Simulation summary

Compound & Space group & Case & Functional & Remark & ω_max(Γ) [1/cm] & experimental value \\
\hline
CuAuCdGeS3Te & P1 & at 1 GPa & PBEsol & without LO-TO splitting & 358 & - \\
Li3ScAs2 & P-3m1 & on the lattice of Li3GdAs2 & PBEsol & without LO-TO splitting & 433 & - \\
monoclinic SnPb2MgS4 & P2/m & - & PBEsol & without LO-TO splitting & 242 & - \\
orthorhombic Mn3CoB2 & Fmm2 & lattice fixed to that of PdMn3B2 & MACE-MPA-0 (machine-learned potential) & without LO-TO splitting & 422 & - \\
tetragonal Ga2Se2Te & I4_1md & - & PBEsol & without LO-TO splitting & 290 & - \\
orthorhombic Ta3HfCN3 & Amm2 & - & PBEsol & without LO-TO splitting & 720 & - \\
tetragonal Ra2SeF2 & I4/mmm & - & PET-MAD-S 1.6 (machine-learned potential) & without LO-TO splitting & 220 & - \\
monoclinic WMgSe4 & P2/c & - & PET-OMat-S (machine-learned potential) & without LO-TO splitting & 258 & - \\
monoclinic Cr2FeS4 & C2/m & biaxially strained by -1.6% in the (001) plane & PBEsol & without LO-TO splitting & 459 & unstrained Cr2FeS4 (cubic spinel, Fd-3m): highest zone-centre phonon = 380 cm⁻¹ (single crystal, FIR reflectivity) \\
tetragonal Mo3Nb & P4/mmm & - & PBEsol & without LO-TO splitting & 260 & - \\
orthorhombic Rh2Mo & Cmcm & - & HSE06 & without LO-TO splitting & 246 & - \\
V4N3 & I4/mmm & - & PBEsol & without LO-TO splitting & 715 & - \\
trigonal TiHf3Se5Te3 & P3m1 & under an applied pressure of 4 GPa & r²SCAN+rVV10 & without LO-TO splitting & 297 & - \\
tetragonal Cd5ZnNi4Pd2 & I4/mmm & under an applied pressure of 3 GPa & PET-OMAD-S (machine-learned potential) & without LO-TO splitting & 242 & - \\
cubic PdNa2H6 & Fm-3m & +1% uniaxial deformation along [001] & PBEsol & without LO-TO splitting & 1961 & - \\
monoclinic GaAlTe3 & Cc & biaxially strained by +2% in the (100) plane, cell otherwise fixed & HSE06 & without LO-TO splitting & 337 & - \\